DFT results

Compound	Symmetry	Case	Functional	Remark	Result	experimental value
rhombohedral NaBrF$_{2}$	R-3m	-	DFT-HSE06	-	calculated E$_{g}$ 3.28 eV	-
tetragonal SrPdMnGe$_{2}$	I-4m2	-	MACE-MPA-0 (machine-learned potential)	-	Voigt–Reuss–Hill shear modulus 35.38 GPa; Hill-averaged Young's modulus 90.91 GPa; C$_{11}$ 120.4 GPa; C$_{12}$ 27.08 GPa; C$_{13}$ 58.94 GPa; C$_{33}$ 104.7 GPa	-
C4H6O2S2	P-1	at 4.5 GPa	HSE06+D3	-	calculated direct gap E$_{g}$,dir 3.752 eV	-
2H-tungsten(IV) telluride	-	3 GPa	DFT-HSE06	-	optical absorption threshold at 10 per micron 1.833 eV; reflectivity at 589 nm 43.48 %; n(589 nm) 4.602; imaginary part of the refractive index at 589 nm 1.090; n(193 nm) 1.660; imaginary part of the refractive index at 193 nm 2.672	-
tetragonal BaMgNi$_{5}$P$_{2}$	P4/mmm	+0.5% [110] uniaxial strain	mBEEF	-	density of states N(E) averaged over approximately E$_{F}$ ± 0.2 eV 0.627 states/eV per atom	-
tetragonal Ti$_{2}$Co$_{3}$Ni$_{2}$Al$_{3}$	P4mm	-	MS0	-	density of states N(E) averaged over approximately E$_{F}$ ± 0.2 eV 0.425 states/eV per atom; spin polarisation near the Fermi level 38.77 %; largest local spin magnetic moment μ$_{spin}$ 1.282 μB	-
monoclinic Co$_{2}$Nb$_{3}$Ge$_{4}$	C2/m	-	BEEF-vdW	-	magnetic moment per atom 0.11 μB per atom	-
monoclinic Ga$_{3}$Al$_{2}$As$_{4}$Sb	Cm	-	LAK	doubtful: it includes the strain energy of another functional's geometry	enthalpy of formation -0.45 eV/atom	-
orthorhombic PdSn$_{4}$	Ccce	-	DFT (LDA)	-	density of states N(E) averaged over approximately E$_{F}$ ± 0.2 eV 0.318 states/eV per atom	-
cubic MnTcF$_{6}$	Fm-3m	AFM stacking of FM (111) layers	WC	doubtful: a missing or small moment may come from starting with too little spin, or none	calculated E$_{g}$ 0.00 eV	-
orthorhombic CoRh$_{3}$Cu$_{4}$Al$_{8}$	Imm2	ε$_{biax}$ = +0.75% in the (001) plane	DFT-r2SCAN	-	atomic volume 13.1 Å3/atom	-
Ti3MnS6	R-3	-	mBEEF	doubtful: it includes the strain energy of another functional's geometry	enthalpy of formation -1.32 eV/atom	-
TeF6	Im-3m	at 6 GPa	HSE06+D3	-	calculated direct gap E$_{g}$,dir 7.399 eV	-
Ge$_{2}$SeTe	-	isolated sheet, biaxial in-plane strain ε = -0.75%	N12-SX	doubtful: it relaxed to a cell whose proportions differ from the given one's by over 8%	electron affinity 3.10 eV	-
tetradymite-type Bi2Te2Se	R-3m	+3% uniaxial strain along [11-20]	rVV10	-	calculated E$_{g}$ 0.00 eV	unstrained Bi2Te2Se (kawazulite, rhombohedral tetradymite-type, R-3m): band gap 0.3 eV (single crystal, 295 K, infrared reflectance with Kramers-Kronig analysis)
Hf3TaN	Pm-3m	-	WC	-	atomic volume 17.2 Å3/atom	-
AmNTe	P4/nmm	-	LDA (VWN)	-	magnetic moment per atom 1.56 μB per atom	-
cubic NiCu	Pm-3m	-	revTPSS	-	magnetic moment per atom 0.10 μB per atom	-
half-Heusler TiNiPb	-	-	DFT (LDA)	-	enthalpy of formation -0.24 eV/atom	-
orthorhombic PdAu$_{5}$Cu$_{4}$	Cmmm	-	DFT-HSE06	-	atomic volume 15.1 Å3/atom	-
monoclinic Fe$_{3}$Ni$_{7}$	C2/m	ε$_{biax}$ = +1.5% in the (001) plane	HSE03	-	magnetic moment per atom 1.55 μB per atom	unstrained Fe0.3Ni0.7 (alloy, Fm-3m): saturation moment per atom 1.26 μB (magnetisation)
orthorhombic Ba$_{2}$SrTi$_{3}$O$_{9}$	Amm2	ε$_{biax}$ = -1.5% in the (010) plane	MACE-MPA-0 (machine-learned potential)	-	E(ε) − E(0) 5.820 meV per atom; average in-plane stress (σ$_{xx}$ + σ$_{yy}$)/2 (tensile > 0) -4.905 GPa	-
CoNb2O6	P42/mnm	-	optB86b-vdW+U	-	magnetic moment per atom 0.33 μB per atom	-
cubic Hf$_{2}$PdZn	Fm-3m	-	rev-vdW-DF2	-	atomic volume 18.1 Å3/atom	-
monoclinic Y$_{5}$Ga$_{4}$	C2/m	-	DFT-r2SCAN	-	crystallographic density D$_{x}$ 5.386 g/cm^3; average nearest-neighbour interatomic distance 2.833 Å; lattice parameter along the a axis 10.90 Å; unit-cell parameter b 4.419 Å; cell length c 10.02 Å; conventional unit cell angle β 112.4 degrees	-
Cu4Al2InBS8	C2	+1% biaxial strain in the (001) plane	DFT-r2SCAN	-	lattice parameter along the a axis 7.496 Å; unit-cell parameter b 10.45 Å; cell length c 7.395 Å; crystallographic density D$_{x}$ 3.960 g/cm^3; average nearest-neighbour interatomic distance 2.190 Å; minimum first-shell distance around Cu 2.276 Å	-
rhombohedral AgF$_{2}$H	R-3m	-	HSE06@PBE	-	calculated direct gap E$_{g}$,dir 3.527 eV	-
rhombohedral Y$_{2}$MnZrS$_{6}$	R3	-	PET-OMat-S (machine-learned potential)	-	bulk modulus K 65 GPa	-
D022 Mn$_{3}$Ga	-	-	DFT-r2SCAN	not the ground state	magnetic moment per atom 1.52 μB per atom	saturation moment per atom 0.25 μB (tetragonal D0_22, approximate value)
rhombohedral Ga$_{4}$P$_{3}$As	R3m	-	DD-RSH-CAM	-	calculated direct gap E$_{g}$,dir 2.303 eV	-
Mg3FeO4	Cmmm	-	DFT-r2SCAN	not the ground state; doubtful	average electron effective mass 4.04 mₑ	-
monoclinic Ag$_{2}$Cu$_{3}$CoSn$_{2}$	Pm	4 GPa	MS1	-	density of states N(E) averaged over approximately E$_{F}$ ± 0.2 eV 0.458 states/eV per atom	-